compound; space group; system; functional; remark; result; experiment
PbCdTe2; R-3m; -; PET-OMat-S (machine-learned potential); -; elastic stiffness c44 16.48 GPa; -
orthorhombic NbO10Ta3; Amm2, #38; N-on-O substitution (site 3 of 6), sublattice concentration 1/20; DFT (PBEsol); -; "total magnetic moment per cell 1 μ_B; maximum site-projected spin moment 0.514 μ_B"; -
rhombohedral C5MoZr4; R-3m, #166; Ta-on-Zr substitution (site 1 of 2), sublattice concentration 1/12; DFT (PBE); -; D(E) averaged from about 0.4 eV below to about 0.4 eV above E_F 0.253 states/eV per atom; -
CrAu4; I4/m; (110) surface, 4.6 Å film; DFT (PBE); -; total magnetic moment per atom 0.82 μB/atom; -
trigonal Al2C4Nb3Ti3; P3m1, #156; -; MACE-MPA-0 (machine-learned potential); -; B_0 191 GPa; -
rhombohedral AlAsGaSb; R3m, #160; neutral Al antisite on the As site, periodic cell with 28 atoms; SCAN; doubtful: the moment doesn't fit the electron count, so bands are partly filled on this k-mesh; "total magnetic moment per cell 0.870 μ_B; maximum site-projected spin moment 0.109 μ_B"; -
monoclinic CuInTe2; C2/m, #12; -; DFT (PBE); -; "lattice parameter a 7.151 Å; cell length b 4.150 Å; c 7.203 Å; ρ 7.133 g/cm^3; nearest-neighbor distance averaged over all atoms 2.851 Å; conventional-cell β 109.2 deg"; CuInTe2 (chalcopyrite, I-42d): density = 6.02 g/cm³
trigonal BGaP2; P3m1, #156; (11-20) surface, 3.5-Å-thick slab; MACE-MPA-0 (machine-learned potential); -; E_surf 0.44 J m-2; -
CsOs2O6; Fd-3m; neutral Cs interstitial, 36-atom cell; DFT (PBEsol); doubtful: the average over energy may be far from the value at the Fermi level itself, and can even change the other way; D(E) averaged from about 0.4 eV below to about 0.4 eV above E_F 0.541 states/eV per atom; -
trigonal AsB; P3m1, #156; freestanding sheet, 1 layer thick; rev-vdW-DF2; -; EA 4.28 eV; -
BC8 Sn; -; -; DFT (PBEsol); -; atomic volume 31.4 Å3/atom; Sn (I41/amd): volume = 27.06 Å³/atom (298 K, diffraction)
L12 Fe3Ni; Pm-3m; (111) surface, 6.1 Å film; DFT (PBEsol); -; "nearest-neighbor distance averaged over all atoms 2.454 Å; separation of the film's two opposite outermost atomic planes 4.161 Å; smallest interatomic separation 2.445 Å"; -
triclinic AlGaN2; P1, #1; As-on-N substitution (site 3 of 6), sublattice concentration 1/12; LAK; doubtful: it includes the strain energy of another functional's geometry; substitution energy 4.99 eV; -
β-quartz GeO2; -; -; DFT (PBEsol); -; atomic volume 16.7 Å3/atom; GeO2 (P42/mnm): volume = 9.26 Å³/atom (diffraction)
YFe2Si2; I4/mmm; Sb substituting for Si, 1 in 10; DFT (PBEsol); doubtful; D(E) averaged from about 0.4 eV below to about 0.4 eV above E_F 0.821 states/eV per atom; -
orthorhombic GeNbSi3W; Amm2, #38; -; MACE-MPA-0 (machine-learned potential); -; B_0 218 GPa; -
trigonal Cd2IP; P3m1, #156; (11-20) surface, 8.7-Å-thick slab; PBE+D3(BJ); -; EA 3.91 eV; -
trigonal Mg2Sb2Yb; P-3m1, #164; (0001) surface, 7.4-Å-thick slab; HSE03; 4f levels left out; ionization potential (IP) 4.19 eV; -
CdHgS2; Cm; -; rev-vdW-DF2; -; computed E_gap 0.18 eV; -
tetragonal MoNW; I41md, #109; (110) surface, 7.5-Å-thick slab; MACE-MPA-0 (machine-learned potential); -; E_surf 2.29 J m-2; -
AuGe2; -; (311) film, about 8 Å thick, with In for the outermost Ge; DFT (PBEsol); -; "nearest-neighbor distance averaged over all atoms 2.601 Å; vertical distance between the top and bottom atoms 6.777 Å; first-neighbor distance from a substitutional site to the film's host atoms 2.846 Å"; -
TiGe3S4Se4; -; sheet; PET-OMAD-S (machine-learned potential); doubtful: the cell and its end members may not have kept one structure; ΔE_mix vs. isostructural 2D TiSSe and 2D GeSSe 32.31 meV atom⁻¹; -
rhombohedral InN2Sc; R-3m, #166; Ti-on-In substitution, sublattice concentration 1/8; DFT (PBE); -; "lattice parameter a 3.253 Å; c 31.70 Å; mean dopant-site bond length (CN = 6) 2.213 Å; ΔV/V (per-atom volumes) -1.440 %"; -
δ-NW; -; (11-20) surface, 11.5-Å-thick slab; MACE-MPA-0 (machine-learned potential); -; E_surf 2.25 J m-2; -
orthorhombic AlCuNiRh; Pmm2, #25; (110) surface, 8.6-Å-thick slab; DFT (PBEsol); -; D(E) averaged from about 0.2 eV below to about 0.2 eV above E_F 0.873 states/eV per atom; -
tetragonal CuO; P42/mmc, #131; (101) surface, 10.1-Å-thick slab; DFT (PBEsol); -; work function 5.47 eV; CuO (tenorite, C2/c): work function = 5.3 eV
TaMoN; P4/nmm; -; vdW-DF2; -; atomic volume 13.3 Å3/atom; volume = 12.34 Å³/atom (diffraction)
BPS4; I-4; Ge substituting for B, 1 in 5; PBEsol+D3(BJ); -; "total magnetic moment per cell 1 μ_B; maximum site-projected spin moment 0.143 μ_B"; -
monoclinic GaTe4V; P2/m, #10; neutral missing Te atom (next to 2 Ga and 1 V), periodic cell with 24 atoms; optB88-vdW; -; "D(E) averaged from about 0.4 eV below to about 0.4 eV above E_F 0.555 states/eV per atom; spin polarization ratio near the Fermi energy -3.78 %; total magnetic moment per cell 0.178 μ_B; maximum site-projected spin moment 1.389 μ_B"; -
1T-PtSe2; P-3m1; -; PBE+D3(BJ); -; "D(E) averaged from about 0.2 eV below to about 0.2 eV above E_F 0.252 states/eV per atom; ⟨v_F⟩ 4.654 10⁵ m/s"; -
hexagonal Mo3Te3Tl; P63/m, #176; -; DFT (PBEsol); -; formation energy from the elements -0.27 eV/atom; -
monoclinic Ga2InN6Sc3; Cm, #8; Si-on-In substitution, sublattice concentration 1/4; r2SCAN meta-GGA; doubtful: it includes the strain energy of another functional's geometry; substitution energy -0.32 eV; -